{"compound": "zinc-blende cadmium telluride", "space_group": "F-43m, no. 216", "system": "(111)-plane biaxial strain: -1%", "method": "CHGNet 0.3.0+D3(BJ) (machine-learned potential)", "energy difference ΔE with respect to the unstrained lattice [meV atom⁻¹]": 0.160, "mean biaxial stress (tension positive) [GPa]": -0.052}
{"compound": "tetragonal Mg4Co", "space_group": "I4/m, no. 87", "method": "PBEsol", "elastic stiffness constant C33 [GPa]": 122.2, "elastic stiffness constant C44 [GPa]": 52.94, "Voigt-Reuss-Hill Poisson ratio ν_VRH": 0.217, "longitudinal sound velocity vl (polycrystalline) [km/s]": 5.841, "polycrystalline shear wave velocity [km/s]": 3.513, "elastic-constant Debye temperature TD [K]": 439.1}
{"compound": "tetragonal GaNbO4 (gallium niobate)", "space_group": "I-4, no. 82", "method": "PET-MAD-S 1.6 (machine-learned potential)", "mean atomic volume [Å³ per atom]": 23.4, "experiment": "GaNbO4 (C2): volume 12.59 Å³/atom (diffraction)"}
{"compound": "orthorhombic Ta2WTi3", "space_group": "Amm2, no. 38", "system": "at the lattice parameters of Ta2WMo3", "method": "PBEsol", "calculated band gap [eV]": 0.00}
{"compound": "orthorhombic V2Al", "space_group": "Fmmm, no. 69", "method": "PBEsol+DMFT", "largest screened d-shell local moment in the paramagnetic phase [μ_B]": 0.283, "largest instantaneous d-electron local moment [μ_B]": 1.905, "QP mass enhancement": 1.324}
{"compound": "NiCuGe", "space_group": "Amm2", "method": "AM05", "ΔHf [eV per atom]": -0.02}
{"compound": "Ti5Ir4Al", "space_group": "P4/mmm", "method": "r2SCAN", "mean atomic volume [Å³ per atom]": 15.1}
{"compound": "Zr2Ti3VO2", "space_group": "Imm2", "system": "-2.4% uniaxial strain along [010]", "method": "MGGAC", "average DOS within approximately ±0.2 eV of the Fermi level [states/eV per atom]": 0.563}
{"compound": "B3 magnesium telluride", "system": "+2% axial strain in the [001] direction", "method": "HSE06", "calculated lowest direct bandgap [eV]": 3.199, "experiment": "unstrained MgTe (zincblende, F-43m): band gap 3.4 eV (direct, low temperature)"}
{"compound": "cubic Zn3HgSn8", "space_group": "Pm-3m, no. 221", "method": "LDA", "remark": "without LO-TO splitting", "highest-frequency Γ mode without LO–TO splitting [1/cm]": 140}
{"compound": "IrCo2GeSi2", "space_group": "P4mm", "method": "HSE06", "calculated band gap [eV]": 0.00}
{"compound": "cubic MgZr3P", "space_group": "Pm-3m, no. 221", "method": "WC", "remark": "without LO-TO splitting", "highest-frequency Γ mode without LO–TO splitting [1/cm]": 513}
{"compound": "Ta5Pt", "space_group": "Cmmm", "method": "BEEF-vdW", "mean atomic volume [Å³ per atom]": 17.8}
{"compound": "trigonal Ti3ZrC2As2", "space_group": "P3m1, no. 156", "method": "r2SCAN", "density [g/cm3]": 6.024, "⟨dNN⟩ [Å]": 2.316, "length of lattice vector a [Å]": 3.287, "lattice parameter c [Å]": 12.04, "average distance from the Zr site to its 3 nearest neighbors [Å]": 2.304}
{"compound": "tetragonal MgCdSi2P4", "space_group": "I-4, no. 82", "method": "PBEsol", "mean atomic volume [Å³ per atom]": 20.8}
{"compound": "rhombohedral NaKSe", "space_group": "R-3m, no. 166", "method": "SCAN0", "calculated lowest direct bandgap [eV]": 3.271}
{"compound": "orthorhombic IrPdO4", "space_group": "Cmmm, no. 65", "system": "biaxially strained by +2.25% in the (001) plane, cell otherwise fixed", "method": "LDA+SOC", "average DOS within approximately ±0.2 eV of the Fermi level [states/eV per atom]": 0.833, "largest on-site spin moment [μ_B]": 0.000}
{"compound": "tetragonal TiCu2Pt2", "space_group": "I4/mmm, no. 139", "method": "r2SCAN", "density [g/cm3]": 13.28, "⟨dNN⟩ [Å]": 2.519, "length of lattice vector a [Å]": 3.278, "lattice parameter c [Å]": 13.15, "average distance from the Pt site to its 14 nearest neighbors [Å]": 2.865}
{"compound": "tetragonal Rh2IrAl3", "space_group": "P4/mmm, no. 123", "method": "PET-OMAD-S (machine-learned potential)", "bulk modulus K [GPa]": 202}
{"compound": "orthorhombic Cd2HgZnS4", "space_group": "Amm2, no. 38", "method": "Stillinger-Weber (force field)", "bulk modulus K [GPa]": 66}
{"compound": "Ca4Nb2O9", "space_group": "P63/m", "method": "r2SCAN", "ΔHf [eV per atom]": -3.23}
{"compound": "hexagonal LaGaAl", "space_group": "P63/mmc, no. 194", "method": "r2SCAN", "remark": "without LO-TO splitting", "highest-frequency Γ mode without LO–TO splitting [1/cm]": 333}
{"compound": "TiTaCu", "space_group": "P4/nmm", "system": "at 3 GPa", "method": "r²SCAN+SOC", "average DOS within approximately ±0.2 eV of the Fermi level [states/eV per atom]": 0.905}
{"compound": "tetragonal Ag2HgGeTe4", "space_group": "I-42m, no. 121", "system": "(100)-plane biaxial strain: +1.5%", "method": "PET-OMat-S+D3(BJ) (machine-learned potential)", "mean atomic volume [Å³ per atom]": 31.9}
{"compound": "PtAu5", "space_group": "C2/m", "system": "at 12 GPa", "method": "PBEsol", "remark": "without LO-TO splitting", "highest-frequency Γ mode without LO–TO splitting [1/cm]": 189}
{"compound": "monoclinic Ba2HgO2Br2", "space_group": "C2/m, no. 12", "system": "+1.2% axial strain in the [001] direction", "method": "r²SCAN+D4", "static k value": 9.6}
{"compound": "cubic PdAl2", "space_group": "Fm-3m, no. 225", "method": "PBEsol", "mean atomic volume [Å³ per atom]": 17.0}
{"compound": "orthorhombic Cs2SrI3Cl", "space_group": "Immm, no. 71", "method": "r²SCAN+D4", "mean atomic volume [Å³ per atom]": 50.0}
{"compound": "trigonal NbWS2Te2", "space_group": "P3m1, no. 156", "method": "LDA", "average DOS within approximately ±0.2 eV of the Fermi level [states/eV per atom]": 0.625}
{"compound": "rhombohedral KIBr2", "space_group": "R-3m, no. 166", "method": "HSEsol", "remark": "without LO-TO splitting", "highest-frequency Γ mode without LO–TO splitting [1/cm]": 173}
{"compound": "trigonal CsKCd2As2", "space_group": "P-3m1, no. 164", "method": "r2SCAN", "lowest zone-center optical phonon frequency (negative if imaginary) [1/cm]": 39.00}
{"compound": "rhombohedral KLiNb2O6", "space_group": "R3m, no. 160", "method": "PBEsol", "direction-averaged hole mass mh (harmonic mean) [mₑ]": 1.575}